First-principles data

Within BLYP, CuRb2Cl4 (Cmce, No. 64) is found to have a magnetic moment of 0.14 μB per atom. Within r2SCAN+rVV10, Ti3AlC2 (P63/mmc) is found to have an energy of cohesion of 6.55 eV per atom. wolframite-type WMgO4 was studied in BLYP, where its unit cell dimension a equals 4.762 Å, its cell parameter along the b axis equals 5.814 Å, its cell length c equals 5.014 Å and its β equals 90.63 deg. When it is measured, a = 4.689, b = 5.675, c = 4.928 Å (wolframite, powder x-ray diffraction, on the paper's own axes). crednerite MnCuO2 was studied in optB88-vdW, where its unit cell dimension a equals 5.603 Å, its cell parameter along the b axis equals 2.878 Å, its cell length c equals 5.926 Å and its β equals 103.84 deg. Measurements on it find a = 5.592, b = 2.883, c = 5.892 Å (on the paper's own axes). ilmenite NaBiO3 (R-3) was studied in r2SCAN, corrected for spin-orbit coupling, where its formation energy per atom equals -1.19 eV per atom. SnCdTl2Se4 (I-42m, No. 121) was studied in vdW-DF-cx, where its mean atomic volume equals 27.2 Å3/atom. Within B3LYP, Cr23C6 (Fm-3m, No. 225) is found to have a mean atomic volume of 12.1 Å3/atom. In experiments on Cr23C6 (Fm-3m), the volume is 10.41 Å³/atom (diffraction). Within revPBE, rock-salt EuO is found to have a magnetic moment of 3.50 μB per atom. In the lab, it shows a saturation moment per atom of 3.45 μB. Ta2Ba3Se9 (P21/c, No. 14) was studied in PBE0, where its formation energy per atom equals -1.47 eV per atom. Within HSE06, chalcopyrite GaCuS2 (based on the r2SCAN crystal structure) is found to have a calculated band gap of 2.15 eV. In the lab, GaCuS2 (I-42d) shows a band gap of 2.47 eV (295 K, E0(A) transition). delafossite CuLaO2 (R-3m, No. 166) was studied in PBE+D3, where its formation energy per atom equals -2.28 eV per atom. tetragonal TlInTe2 (I4/mcm) was studied in r2SCAN0, where its T_Debye equals 144 K. In experiments on TlInTe2 (I4/mcm), the Debye temperature is 148 K (TlSe type). PtS (P42/mmc) was studied in HSE06, corrected for spin-orbit coupling, where its calculated band gap equals 1.52 eV. Experiment gives it an optical gap of 0.8 eV (300 K, direct). Cd2SiO4 (Fddd) was studied in r2SCAN0, where its unit cell dimension a equals 5.989 Å, its cell parameter along the b axis equals 9.766 Å and its cell length c equals 11.786 Å. Measurements on Cd2SiO4 (Fddd) find a = 6.011 Å (single crystal, single-crystal X-ray diffraction, on the paper's own axes). Within optB88-vdW, NaCl-type CeN is found to have a spin moment per Ce atom of 0.37 Bohr magnetons. monoclinic GaTlSe2 (C2/c, No. 15) was studied in PBE (remark: it relaxed far from the starting structure), where its unit cell dimension a equals 11.040 Å, its cell parameter along the b axis equals 11.006 Å, its cell length c equals 16.046 Å and its β equals 99.46 deg. Experiment gives it a = 10.772, b = 10.771, c = 15.636 Å (monoclinic layered, literature crystal structure, on the paper's own axes). PdGd (Cmcm, No. 63) was studied in revPBE, where its spin moment per Gd atom equals 6.98 Bohr magnetons. 1T-TiS2 was studied in HSE06, where its calculated Eg^dir equals 1.17 eV. orthorhombic Ag8GeS6 was studied in BEEF-vdW (remark: it relaxed far from the starting structure), where its formation energy per atom equals -0.16 eV per atom. Measurements on it find a formation enthalpy of -288 kJ/mol (at 298 K, by electromotive force measurements). Within DD-RSH-CAM with spin-orbit coupling, wurtzite CdS (P63mc, No. 186) (structure from r2SCAN with the rVV10 vdW correction) is found to have a calculated band gap of 2.80 eV. As measured, CdS (P63mc) has a band gap of 2.5 eV. MnSO4 (Cmcm, No. 63) was studied in r2SCANh, where its mean atomic volume equals 12.0 Å3/atom. In experiments on it, the volume is 12.09 Å³/atom (diffraction). corundum-type V2O3 was studied in SCAN, where its mean atomic volume equals 10.0 Å3/atom. When it is measured, the volume is 9.86 Å³/atom (diffraction). cubic perovskite TaKO3 was studied in rVV10, where its bulk modulus B equals 190 GPa. Experiment gives it a bulk modulus of 235 GPa (cubic perovskite, adiabatic). α-ThC2 was studied in B3LYP, where its formation energy per atom equals -0.38 eV per atom. In experiments on ThC2 (C2/c), the formation enthalpy is -117 kJ/mol, or -0.404 eV/atom (α, monoclinic).